DFT results

According to LDA, trigonal Sn₃PtTe₈ (P-3m1, no. 164) has an average volume per atom of 28 Å3/atom.
According to MACE-MPA-0 (machine-learned potential), rhombohedral BiAlO₃ (started as R3c) has an energy relative to the Pm-3m phase of -74.63 meV/atom.
At the RPBE+D3 level, tetragonal Cu₂CaSiTe₄ (I-42m, no. 121) shows a hole conductivity effective mass (directional harmonic mean) of 0.526 m₀.
At the r²SCAN level, Mn3SnN (P-4m2) (remark: doubtful: it includes the strain energy of another functional's geometry) shows an enthalpy of formation of -0.2 eV atom⁻¹.
At the PBE+D3(BJ) level, trigonal In₄Se₃S (P3m1, no. 156) shows a c13 of 13.29 GPa, a c33 of 39.76 GPa and a c44 of 9.35 GPa.
At the PBEsol level, tetragonal Ca₂BiNbO₆ (I4/m, no. 87) (on the lattice of Sr2BiNbO6) shows a hole conductivity effective mass (directional harmonic mean) of 0.466 m₀.
At the GFN1-xTB (tight binding) level, tetragonal ZrSi₅N₈ (I-4, no. 82) (+0.75% biaxial strain in the (001) plane) shows a computed smallest valence-to-conduction band gap at the same k-point of 1.909 eV.
According to PBEsol, cubic NaAgO (F-43m, no. 216) (+2% biaxial strain in the (001) plane, other dimensions held) has a lowest zone-centre optic mode frequency (negative when imaginary) of 82.67 1/cm.
At the vdW-DF2 level, HfO2 (C2/m) shows a conduction-band effective mass of 2.11 m₀.
According to PBEsol, Mg2ZnO3 (I4/mmm) (-1.6% uniaxial strain along [100]) has a strain-induced change in total energy of 2.203 meV/atom and a σ (uniaxial, tension positive) of -4.639 GPa.
According to SevenNet-l3i5 (machine-learned potential), monoclinic MgGeO₃ (C2/m, no. 12) (-1.5% biaxial strain in the (001) plane) has a strain-induced change in total energy of 1.318 meV/atom and a ⟨σ∥⟩ (tension positive) of -1.507 GPa.
At the LDA level, trigonal TiAl₂ (P-3m1, no. 164) shows an average volume per atom of 16 Å3/atom. Experimentally, TiAl2 (Cmmm) has a volume of 16.09 Å³/atom (diffraction).